YSc2N3 (P-3m1) (+1% uniaxial strain along [0001]) was studied in PBE, where its avg. transverse strain ε_T equals -0.182 %. orthorhombic BaPbRu2O6 (Imm2, No. 44) was studied in LAK, where its density of electronic states g(E) within roughly 0.2 eV on either side of the Fermi level equals 0.287 states/eV per atom, its DOS spin polarization near E_F equals -83.74 % and its largest on-site spin moment equals 1.420 μB. Within HSE06, Mn2P2S3Se3 (R3) (+0.5% biaxial strain in the (0001) plane) is found to have a calculated direct gap E_g,dir of 2.615 eV and a largest on-site spin moment of 4.468 μB. As measured, unstrained MnPS1.5Se1.5 (alloy, layered rhombohedral, MnPSe3 type, R-3) has an ordered moment of 4.37 μB (for Mn, 15 K, neutron magnetic PDF). hexagonal Ca2Si (P6_3/mmc, No. 194) was studied in PBE, where its volume equals 26 A^3/atom.